Simulation summary

Crystal  Space group  System  lab value  Theory  Remark  Calculated E_g^dir [eV]
strontium aluminum zirconium oxide SrAl2ZrO6  P4/mmm  -  -  GGA-PBEsol  -  2.326
zirconium titanium oxide ZrTiO4  P-4m2  at 8 GPa  ZrTiO4 (alloy, Pbcn) at ambient pressure: band gap 3.65 eV (diffuse reflectance at room temperature)  PBE0  -  4.684
Li2VNbO6  R-3  -  -  revPBE  -  1.469
3R-MoSSe  -  +2% uniaxial strain along [11-20]  -  LDA (VWN)  -  1.573
rock-salt YN  Fm-3m  -  smallest direct gap 1.45 eV (powder, optical absorption edge)  LDA  doubtful: the gap is so narrow that the bands may be crossed or inverted  0.436
CuAu-ordered AlGaAs2  -  -1% uniaxial strain along [100]  -  GW (G₀W₀@PBE)  -  1.939
cesium lithium indium chloride Cs2LiInCl6  P4/mmm  -0.8% biaxial strain in the (001) plane  -  GGA-PBEsol  -  1.240
rutile MgF2  -  +3% biaxial strain in the (001) plane, other dimensions held  unstrained MgF2 (P42/mnm): optical gap 11.8 eV (single crystal)  GGA-PBEsol  -  6.369
lead hafnium titanium oxide Pb2HfTiO6  P4/mmm  started as P4/mmm  -  PBEsol0  -  3.505
ZrSnSi2O8  Immm  -4.5% biaxial strain in the (001) plane, other dimensions held  -  HSE06@PBE  -  5.550
scandium cadmium indium oxide ScCdInO4  R3m  -3% biaxial strain in the (11-20) plane  -  GGA-PBE  -  1.440
Pb2GeSiO8  C2/m  -  -  HSE06@PBE  doubtful: the step to a band edge, which was taken from another method's bands, may not hold here  0.249
GeSiO4  C2221  -1% uniaxial strain along [001]  -  HSE06@PBE  -  6.313
magnesium cadmium indium oxide MgCdIn4O8  F-43m  -  -  GGA-PBE  -  1.480
MgBr2  R-3m  on the lattice of MgCl2  unstrained MgBr2 (P-3m1): band gap 8.2 eV  PBE+D3(BJ)  -  4.828
titanium oxide TiO2  Pnma  -4.5% biaxial strain in the (001) plane  unstrained TiO2 (anatase, I41/amd): smallest direct gap 3.5 eV  LDA  -  2.988
Cs2FI  R-3m  at 3 GPa  -  r2SCAN+D3(BJ)  -  4.330
magnesium cadmium zinc oxide Mg2CdZn3O6  P3m1  +1.2% biaxial strain in the (11-20) plane  -  rev-vdW-DF2  -  1.207
Ge2As2Te5  P-3m1  -3% biaxial strain in the (0001) plane  -  GGA-PBE  doubtful: the gap is so narrow that the bands may be crossed or inverted  0.432
tetragonal Sr2MgWO6  -  -0.5% uniaxial strain along [001]  unstrained Sr2MgWO6 (I4/m): optical gap 3.6 eV (at room temperature, from the onset of optical absorption)  GGA-PBE  -  3.191
double perovskite Sr2MgMoO6  I4/m  -2.4% uniaxial strain along [100]  unstrained Sr2MgMoO6 (I4/m): band gap 2.7 eV (powder, diffuse reflectance)  HSEsol  -  3.598
ScGe2SbS5  P3m1  -  -  PBE0  -  1.811
anatase-type ZrO2  -  -1.5% uniaxial strain along [001]  unstrained ZrO2 (monoclinic, P21/c): smallest direct gap 5.3 eV (electron energy loss spectroscopy)  GGA-PBEsol  -  4.045
BaSr2Zr3O9  P-3m1  -  -  WC  -  3.449
magnesium zinc oxide MgZnO2  P3m1  +1% biaxial strain in the (0001) plane  MgZnO2 (alloy, P63mc): band gap 4.5 eV (film)  GGA-PBE  -  1.673
chalcopyrite CuAlS2  I-42d  on the lattice of CuGaS2  unstrained CuAlS2 (chalcopyrite, I-42d): band gap 3.5 eV (298 K)  PBE+D3(BJ)  -  1.599
indium gallium aluminum phosphide InGa2Al3P6  Cm  -  -  HSE06@PBE  -  2.424
monoclinic Ag2CO3  -  +3.6% shear strain between [100] and [010]  -  HSE06@PBE  -  2.587
Tl2SnCl6  Fm-3m  -  -  PW91  -  2.432
hafnium tin oxide HfSnO4  Cmmm  on the lattice of HfGeO4  -  PBE0@PBE  -  6.081
lutetium selenide Lu2Se3  R-3c  -  -  HSE06@PBE  -  3.260
Sc5AlIn2N8  P2  -2.25% biaxial strain in the (001) plane  -  HSE  -  2.457